| crystal | space group | system | method | remark | result | lab value |
|---|---|---|---|---|---|---|
| CdBi2S4 | R-3m | - | DFT-LDA | - | direction-averaged hole mass m_h (harmonic mean) 0.315 m_e; G_H 32.12 GPa; E_Hill 82.39 GPa; C11 120.1 GPa; C12 47.75 GPa | - |
| AlSc4N5 | I4/m | - | PET-MAD-S 1.6 (machine-learned potential) | - | C44 179.5 GPa; Voigt-Reuss-Hill Poisson ratio ν_VRH 0.185; polycrystalline longitudinal elastic wave velocity v_l 10.01 km s⁻¹; v_t (polycrystal) 6.223 km s⁻¹; θ_D from the mean sound velocity 926.0 K | - |
| WCo3Si5 | I-4m2 | biaxially strained by +0.8% in the (001) plane | r²SCAN | - | strain component in the direction normal to (001) -0.793 % | - |
| AgBiTe | C2/c | - | GGA-PBEsol | - | K_0 34 GPa | - |
| Cr6CoAl | P4/mmm | - | GGA-PBEsol | doubtful | atomic volume 12 A^3/atom | - |
| WSn2PtS8 | P2/m | - | rev-vdW-DF2 | - | enthalpy of formation -0.5 eV atom⁻¹ | - |
| HfPtS3Te | P3m1 | +4.5% uniaxial strain along [0001], other dimensions held | TPSS | - | calculated energy band gap 0.4 eV | - |
| dimanganese phosphide | P63/mmc | - | RPA@r2SCAN | - | enthalpy of formation -0.2 eV atom⁻¹ | - |
| Au4Ga3Bi3 | P3m1 | - | GGA-PBEsol | without LO-TO splitting | highest phonon wavenumber at q = 0 (without LO–TO splitting) 165 cm-1 | - |
| InAl5P2As4 | P3m1 | (0001) in-plane biaxial strain of -1.5%, no out-of-plane cell relaxation | r2SCAN+D3(BJ) | - | direction-averaged hole mass m_h (harmonic mean) 0.314 m_e; median of the optical transition energies 4.961 eV | - |
| Rb4TlH5 | R-3m | - | SevenNet-0 (machine-learned potential) | without LO-TO splitting | highest phonon wavenumber at q = 0 (without LO–TO splitting) 541 cm-1 | - |
| Ti6Co5Ir | Immm | -2% uniaxial strain along [010] | HSE | - | atomic volume 14 A^3/atom | - |
| magnesium boron nitride | P4/mmm | biaxially strained by -0.75% in the (100) plane | WC | - | atomic volume 11 A^3/atom | unstrained Mg3BN3 (P63/mmc): volume 12.46 Å³/atom (diffraction) |
| Ag5Pd3 | Amm2 | fixed Ag5Cu3 cell | GGA-PBEsol | - | electronic density of states near the Fermi level (within about 0.2 eV) 0.394 states/eV per atom | - |
| rubidium tetrafluoroaurate | P4/mmm | at 5 GPa | HSE | - | electronic density of states near the Fermi level (within about 0.2 eV) 0.091 states/eV per atom | - |
| CrRhNi2 | I-4m2 | - | GGA-PBEsol | - | atomic volume 12 A^3/atom | - |